First-principles data

Experimentally, Rb2SnCl6 (Fm-3m) has an optical gap of 4.42 eV (powder, diffuse reflectance). PBEsol predicts that vacancy-ordered double perovskite Rb2SnCl6 [Fm-3m] has a calculated band gap of 2.45 eV. HSE06@PBE gives HfSnTe4 [I-4] a calculated band gap of 0.57 eV. PBEsol gives BaAlSiH [P3m1] an elastic stiffness coefficient c44 of 44.49 GPa, a highest phonon frequency at q = 0 for the cell used in the calculation of 1235 1/cm, a Poisson's ratio (Hill) of 0.194, a v_L (polycrystal) of 5.245 km/s, a S-wave velocity of the polycrystalline material of 3.233 km/s and an elastic-constant Debye temperature T_D of 388.9 K. PBE predicts that Na3LiH4 [Pm-3m] has a volume per atom of 12.8 Å3/atom. mBJ predicts that CaMg2Sb2 [P-3m1] (biaxially strained by -1% in the (0001) plane) has an orientationally averaged effective hole mass (harmonic average) of 0.283 m_0. WC predicts that CsCl-type CaHg has a density of states within about 0.2 eV of the Fermi energy of 0.589 states/eV per atom and a Fermi-surface average of v_F of 7.561 10⁵ m/s. Experiment gives CaO (Fm-3m) a smallest direct gap of 6.88 eV (NaCl structure, 2 K, at X). GW (G0W0 from LDA) predicts that rock-salt quicklime [Fm-3m] has a calculated minimum direct band gap of 6.542 eV. PBEsol gives BAl2P3 [P3m1] a volume per atom of 17.5 Å3/atom. As measured, Cu3Pd (Pm-3m) has a volume of 12.56 Å³/atom (diffraction). PBEsol gives Cu3Au-type Cu3Pd a volume per atom of 12.2 Å3/atom. PBEsol predicts that InAlO3 [R3m] (biaxially strained by +1.2% in the (0001) plane) has a S-wave velocity of the polycrystalline material of 3.878 km/s and an elastic-constant Debye temperature T_D of 579.2 K. PBEsol gives antifluorite Na2Se [Fm-3m] (-3% uniaxial strain along [001]) a frequency of the lowest Γ-point optical mode (negative values denote imaginary frequencies) of 160.2 1/cm, a lattice thermal conductivity at 300 K, averaged over x, y and z of 4.626 W/m-K, a κ_lat ⊥ c at 300 K of 4.675 W/m-K, a lattice thermal conductivity in the c direction at 300 K of 4.527 W/m-K and a mean phonon thermal conductivity κ_ph at 300 K, excluding phonon-isotope scattering of 4.678 W/m-K. Experimentally, unstrained In0.5Ga0.5As (alloy, F-43m) has a band gap of 0.81 eV. HSE06 gives ordered In0.5Ga0.5As [R3m] (fixed InGaP2 cell) a calculated minimum direct band gap of 1.097 eV. PET-OMAD-S (machine-learned potential) predicts that half-Heusler LiInGe [F-43m] has a volume per atom of 20.7 Å3/atom. As measured, Ti (P63/mmc) at ambient pressure has a volume of 17.66 Å³/atom (diffraction). PBE gives alpha-Ti [P63/mmc] (at 5 GPa) a volume per atom of 16.7 Å3/atom. As measured, BN (F-43m) has a shear modulus of 410 GPa (zincblende, ceramic, resonance ultrasound spectroscopy with micromechanics correction), a Young's modulus of 909 GPa (cubic, polycrystal, 298 K), a C11 of 820 GPa (cubic (c-BN)), a C12 of 190 GPa (cubic (c-BN)) and a C44 of 480 GPa. rev-vdW-DF2 gives BN [F-43m] a G_Hill of 383.5 GPa, an aggregate Young's modulus Y (VRH) of 858.1 GPa, an elastic stiffness coefficient c11 of 781.6 GPa, an elastic stiffness coefficient c12 of 172.0 GPa and an elastic stiffness coefficient c44 of 447.1 GPa. Measurements on unstrained Cu (Fm-3m) find a resistivity of 1.72 μΩ cm (OFHC copper) and an electron–phonon coupling constant of 0.08 (femtosecond pump-probe reflectivity). Measurements on unstrained Cu (fcc, Fm-3m) find a resistivity of 1.7 μΩ cm (bulk). r2SCAN gives copper [Fm-3m] (biaxially strained by +1.5% in the (001) plane) an ab-plane electron-phonon resistivity at 300 K of 1.735 μΩ cm, a ρ_c (phonon-limited, 300 K) of 1.756 μΩ cm, an electron-phonon mass enhancement parameter λ of 0.128 and a 300 K electron mean free path of 39.20 nm. r2SCAN predicts that SnSi5 [I-4m2] (biaxially strained by -1.5% in the (001) plane) has a cell parameter a of 3.911 Å, a lattice parameter c of 17.13 Å, a theoretical density of 3.284 g/cm³, an average distance from each atom to its closest neighbor of 2.392 Å, a shortest Si–neighbor distance in the first coordination shell of 2.360 Å and a longest Si–neighbour distance in the first coordination sphere of 2.538 Å. PBE gives ordered Hf0.5Zr0.5C [R-3m] a volume per atom of 12.8 Å3/atom. PBEsol predicts that Cs2SnBr4Cl2 [I4/mmm] has a volume per atom of 33.8 Å3/atom. PET-OMAD-S (machine-learned potential) gives CaGa [Cmcm] a bulk modulus B_0 of 37 GPa. As measured, ZnS (F-43m) has a highest zone-centre phonon of 276.9 cm⁻¹ (inelastic neutron scattering at room temperature). LDA predicts that zinc-blende ZnS [F-43m] (remark: without LO-TO splitting) has a maximum zone-center phonon frequency (no LO-TO splitting) of 292 1/cm. PET-MAD-S 1.6 (machine-learned potential) predicts that KTaSe3 [Pm-3m] has a volume per atom of 26.2 Å3/atom. Experimentally, Zr0.5Ti0.5O2 (columbite-type (alpha-PbO2), disordered cations, Pbcn) has a bulk modulus of 144 GPa (ceramic, 300 K, high-pressure x-ray diffraction). PBEsol predicts that ordered Zr0.5Ti0.5O2 [I4_1/amd] has a bulk modulus B_0 of 200 GPa. PBEsol gives WMoC [P3m1] (on the lattice of HfMoC) an average distance from each atom to its closest neighbor of 2.157 Å and an avg. NN distance at the W site (3 neighbors) of 2.154 Å. BLYP predicts that AlB2N2P [P3m1] (remark: without LO-TO splitting) has a maximum zone-center phonon frequency (no LO-TO splitting) of 1008 1/cm. Experiment gives unstrained NaF (Fm-3m) a volume of 12.49 Å³/atom (341 K, diffraction). PBE+D3 predicts that rock-salt sodium fluoride [Fm-3m] (-1% [111] uniaxial strain) has a volume per atom of 12.3 Å3/atom. r2SCAN gives AlB2-type NbB2 [P6/mmm] (remark: without LO-TO splitting) a maximum zone-center phonon frequency (no LO-TO splitting) of 796 1/cm. r2SCAN gives rock-salt barium sulfide (biaxially strained by +1% in the (001) plane) an orientationally averaged effective hole mass (harmonic average) of 0.634 m_0, an E(ε) − E(0) of 1.996 meV/atom and a mean in-plane stress σ_∥ (positive = tensile) of 1.041 GPa. PBEsol predicts that famatinite-type In0.25Ga0.75P [I-42m] has a heat of formation of -0.34 eV per atom. Measurements on TiO2 (P42/mnm) find a volume of 10.41 Å³/atom (diffraction). MACE-MPA-0 (machine-learned potential) gives TiO2-II [Pbcn] a volume per atom of 10.6 Å3/atom. As measured, ZnSe (F-43m) has a hole mass of 0.6 m_e (zincblende). PBEsol predicts that zinc-blende ZnSe [F-43m] has an orientationally averaged effective hole mass (harmonic average) of 0.217 m_0. LDA predicts that B2 ScRu [Pm-3m] (+0.5% biaxial strain in the (001) plane) has a ρλ perpendicular to the c-axis of 6.232 10⁻¹⁶ Ω m², a ρλ along the c-axis of 6.144 10⁻¹⁶ Ω m², an E(ε) − E(0) of 0.632 meV/atom and a mean in-plane stress σ_∥ (positive = tensile) of 1.429 GPa.